Computed values

When Ba5Sb2OTe [P4/mmm] is calculated with SevenNet-0 (machine-learned potential), the atomic volume is 39 Å^3/atom.
When TaNb2Au6 [R-3m] is calculated with LDA, the atomic volume is 17 Å^3/atom.
When CaO2 [Immm] is calculated with PBEsol+D3(BJ), the atomic volume is 12 Å^3/atom.
When L12 NbRh3 (under biaxial strain of -2% in the (111) plane) is calculated with PBEsol, the atomic volume is 14 Å^3/atom. As measured, unstrained NbRh3 (Pm-3m) has a volume of 14.43 Å³/atom (diffraction).
We ran HSE06 on BaLaNi2Bi2 [P-3m1] and found that its atomic volume is 27 Å^3/atom.
We ran PBEsol on Zr6Cr3CuIr2 [Cmmm] and found that its atomic volume is 17 Å^3/atom.
When RuNO2F6 [Cmmm] (at 6 GPa) is calculated with LDA, the atomic volume is 10 Å^3/atom.
When TaRuCo [P63/mmc] (+3% [0001] uniaxial strain) is calculated with MACE-MPA-0 (machine-learned potential), the atomic volume is 14 Å^3/atom.
We ran PBEsol on AlB2-type ZrB2 and found that its atomic volume is 10 Å^3/atom. Experiment gives ZrB2 (P6/mmm) a volume of 10.18 Å³/atom (diffraction).
When CsRb3Cl8 [Cm] is calculated with PET-OMAD-S (machine-learned potential), the atomic volume is 35 Å^3/atom.
When Li2CdGeSe2Te2 [Fmm2] (under biaxial strain of -1% in the (010) plane) is calculated with PBEsol, the atomic volume is 27 Å^3/atom.
We ran PBEsol on Y4TiAl5 [P4/mmm] and found that its atomic volume is 21 Å^3/atom.
When LiNi2Si [Fm-3m] is calculated with HSE12s+SOC, the atomic volume is 10 Å^3/atom.
We ran PBEsol on Ba2AuAs [Fm-3m] and found that its atomic volume is 30 Å^3/atom.
When Hf2TiN [P63/mmc] is calculated with r2SCAN, the atomic volume is 16 Å^3/atom.
We ran r2SCAN on BaPtGe3 [I4mm] and found that its atomic volume is 22 Å^3/atom. Experimentally, it has a volume of 21.31 Å³/atom (293 K, diffraction).
When PtRhB2 [F222] is calculated with HISS+SOC, the atomic volume is 13 Å^3/atom.
We ran r2SCAN+SOC on Sc2MoAl2Ga [C2/m] and found that its atomic volume is 18 Å^3/atom.
We ran MACE-MPA-0+D3(BJ) (machine-learned potential) on Tl3Ga3SeS2Te3 [P1] and found that its atomic volume is 28 Å^3/atom.
When Zn2SnSiSb4 [I-4] is calculated with r2SCAN, the atomic volume is 29 Å^3/atom.
When kotulskite (PdTe) [P63/mmc] (+1% biaxial strain in the (0001) plane) is calculated with rev-vdW-DF2, the atomic volume is 23 Å^3/atom. Experimentally, unstrained PdTe (P63/mmc) has a volume of 21.17 Å³/atom (diffraction).
We ran LDA on Ti2Ge [P4/nmm] and found that its atomic volume is 15 Å^3/atom.
We ran HSEsol on Hf2V [P4/nmm] and found that its atomic volume is 19 Å^3/atom.
When Nb2O2IBr3 [P1] (+1% [010] uniaxial strain) is calculated with HSE06+D3(BJ), the atomic volume is 23 Å^3/atom.